DFT results

ordered Hg0.5Mg0.5S0.75Te0.25 [#8]; HSE06 hybrid DFT; calculated band gap: 1.12 eV
MnFe5In4 [#123]; DFT (PBEsol); total magnetic moment per atom: 1.18 μ_B/atom
TaCo4Al5 [P4/mmm], +0.5% biaxial strain in the (001) plane; vdW-DF2; DOS near EF (about ±0.2 eV): 0.568 states/eV per atom; strain energy Es: 0.613 meV atom⁻¹; mean in-plane normal stress in the tension-positive convention: 1.287 GPa
BaW2O4 [I41/amd]; DFT (PBEsol); calculated band gap: 0.00 eV
SrCaIrRh3 [#160]; r2SCAN meta-GGA; volume: 18.4 Å³ per atom
CaAgSb [#62], +1.5% (001) biaxial strain; HSE06 hybrid DFT; photon energy at which the absorption coefficient reaches 10 μm⁻¹: 1.819 eV; reflectance R at λ = 589 nm: 40.27 %; refractive index at a wavelength of 589 nm: 4.310; imaginary part of the refractive index at 589 nm: 0.814; refractive index at a wavelength of 193 nm: 1.144; imaginary part of the refractive index at 193 nm: 1.752
MgAlInSiO6 [#146]; DFT-LDA; calculated band gap: 3.58 eV
RbICl6 [#166]; HSE06+BSE; median optical transition energy: 4.843 eV
K2O, sheet, on the lattice of Tl2O; CHGNet 0.3.0+D3(BJ) (machine-learned potential) (remark: without LO-TO splitting); highest Γ-point phonon frequency: 297 cm-1
CrPt6Cu [#123], P4/mmm ordering, 67% unlike pairs; BEEF-vdW; calculated band gap: 0.00 eV
WRhPd6 [#123]; SevenNet-l3i5 (machine-learned potential); volume: 15.4 Å³ per atom
Pb2CN2Cl2 [C2/m]; r2SCAN meta-GGA; speed of sound (shear waves, polycrystal): 1.610 km s⁻¹; θD from the mean sound velocity: 193.4 K
CaGa4O7 [#15], uniaxial strain ∥ [100]: +1.6%; GFN1-xTB (tight binding); strain energy Es: 1.191 meV atom⁻¹; uniaxial tensile stress (negative in compression): 1.793 GPa
AgTlVF6 [F-43m], -3% biaxial strain in the (111) plane; DFT (PBEsol); calculated band gap: 0.00 eV
V5OsSi2 [#115]; PET-OMat-S (machine-learned potential); Hill shear modulus: 120.8 GPa; Hill-averaged Young's modulus: 304.6 GPa; elastic stiffness c11: 367.3 GPa; elastic stiffness c12: 136.4 GPa; elastic stiffness c13: 117.0 GPa; elastic stiffness c33: 443.8 GPa
Cd6SSe3Te2 [#156]; r2SCAN meta-GGA; calculated band gap: 0.00 eV
RuCo3NiAg3 [P1], P1 order with 40% unlike pairs; DFT (PBEsol); E_f: 0.33 eV per atom
CdSiN2 [I-42d], -2.4% biaxial strain in the (001) plane; GLLB-SC; hole effective mass mh* harmonically averaged over directions: 1.089 m_e
Mn2Ni5Co [#156]; MEAM (force field); bulk modulus K: 176 GPa
Fe6GaGe [P-6m2]; SCAN; total magnetic moment per atom: 1.87 μ_B/atom
InGaS3 [#169], +2% biaxial (0001) strain at constant perpendicular cell length; r2SCAN meta-GGA; average electron effective mass: 0.26 m_e
Au2CuPO4 [#1], constrained to the Au2CuAsO4 lattice; HSE06 hybrid DFT; calculated band gap: 1.55 eV
thallium(I) oxide [#166]; DFT-LDA; volume: 21.5 Å³ per atom [experiment: volume = 22.51 Å³/atom (diffraction)]
ZrVCu2Ga4 [#99], uniaxial strain ∥ [100]: +3%, transverse dimensions constant; HSE06 hybrid DFT; calculated band gap: 0.00 eV
InGa4Sb5 [Cm]; MACE-MPA-0 (machine-learned potential); E_f: -0.15 eV per atom
ordered PbCdS0.5Se1.5 [#156]; PET-OMAD-S (machine-learned potential); volume: 31.7 Å³ per atom
MgSc3O [#221]; r2SCAN meta-GGA; unit cell dimension a: 4.487 Å; volumetric mass density: 3.220 g cm⁻³; mean nearest-neighbor separation: 2.429 Å; minimum nearest-neighbour distance for Sc: 2.244 Å
HfTi2SnS8 [#156], pressure: 1 GPa; r2SCAN+D3(BJ); volume: 20.6 Å³ per atom
FeSCl [#12]; MVS; calculated band gap: 0.00 eV
Nb3Se2Te4 [P-6m2]; rev-vdW-DF2; volume: 25.8 Å³ per atom
ordered Pb3Zn2SeTe0.5S3.5 [#6]; r2SCAN meta-GGA (remark: doubtful); average electron effective mass: 0.47 m_e
Rb2NaMnH6 [#164]; SevenNet-0 (machine-learned potential) (remark: without LO-TO splitting); highest Γ-point phonon frequency: 2194 cm-1